Calculated properties

tetragonal MnSb2 [I4/mcm, tetragonal]
functional: PET-OMat-S (machine-learned potential)
compression modulus: 26 GPa

AuGa [I41/amd]
functional: DFT-PBEsol
volume per atom: 17 Å³/atom
measured: AuGa (Pnma): volume = 17.14 Å³/atom (diffraction)